Simulation summary

With DFT (r2SCAN), we obtain for Ga2In2AsSb3 (Pm) (-2% biaxial strain in the (100) plane) a lattice constant a of 7.694 Å, a lattice constant b of 4.321 Å, a lattice constant c of 7.494 Å, a density of 5.698 g/cm³, a mean distance to the nearest neighbour of 2.585 Å and a shortest distance from In to its first shell of neighbours of 2.632 Å. With DFT (PBEsol), we obtain for Au4Ag (C2/m) (+1% uniaxial strain along [010]) a density of states within about 0.2 eV of the Fermi level of 0.271 states/eV per atom, an energy relative to the unstrained cell of 0.284 meV/atom and a uniaxial stress, positive in tension of 0.563 GPa. Experimentally, TiC (Fm-3m) has a volume of 10.13 Å³/atom (diffraction). With SCAN, we obtain for rock-salt TiC (Fm-3m) a volume of 10.1 Å³/atom. With GFN1-xTB (tight binding), we obtain for beta-silicon nitride ([0001], [11-20] shear strain component = +4.5%) an energy relative to the unstrained cell of 5.118 meV/atom and a shear stress of 3.213 GPa. With DFT (r2SCAN), we obtain for ordered Ge0.5Si0.5O2 (Fmmm, no. 69) (4 GPa) a lattice constant a of 5.364 Å, a lattice constant b of 12.64 Å, a lattice constant c of 13.22 Å, a density of 2.440 g/cm³, a mean distance to the nearest neighbour of 1.628 Å and a shortest distance from O to its first shell of neighbours of 1.597 Å. With PBE+D3, we obtain for gallium-I a density of states within about 0.2 eV of the Fermi level of 0.212 states/eV per atom. With MACE-MPA-0 (machine-learned potential), we obtain for ordered CdSe0.5Te0.5 (R3m, no. 160) a volume of 33.4 Å³/atom. Calculations on ReW2NbS8 (Pmm2, no. 25) ((010) in-plane biaxial strain of -2.4%) with rev-vdW-DF2 yield a density of states within about 0.4 eV of the Fermi level of 0.394 states/eV per atom and a mean in-plane stress, positive in tension of -5.416 GPa. With DFT (LDA), we obtain for ordered Zr0.5Ti0.5O2 (Cm, no. 8) (biaxially strained by +3% in the (001) plane, cell otherwise fixed) a hole mass (harmonic mean over directions) of 1.540 m_e. Calculations on AgNaB2 (P-6m2, no. 187) (6 GPa) with PBE+D3(BJ) yield a density of states within about 0.2 eV of the Fermi level of 0.136 states/eV per atom. With DFT (PBEsol), we obtain for ordered AlAs0.5Sb0.5 (Pmn21, no. 31) (-4.5% strain applied along the [010] axis) (remark: without LO-TO splitting) a highest zone-center phonon frequency of 372 cm-1. Calculations on ordered Ga1.5Al0.5NP (P3m1, no. 156) with DFT (PBEsol) yield a formation energy of -0.33 eV/atom.